Computed values

InAlPAs [Pmm2], (001) biaxial strain, ε = -1%
functional: PET-OMAD-S (machine-learned potential)
V/N: 23.8 Å³/atom

In3NP2 [Imm2]
functional: PET-OMat-S (machine-learned potential)
V/N: 22.5 Å³/atom

rock-salt KBr [Fm-3m]
functional: PBE
V/N: 37.8 Å³/atom
experiment: volume = 35.94 Å³/atom (diffraction)

body-centered cubic Li, under 2 GPa
functional: r2SCAN
V/N: 18.5 Å³/atom
experiment: Li (Im-3m) at ambient pressure: volume = 21.61 Å³/atom (293 K, diffraction)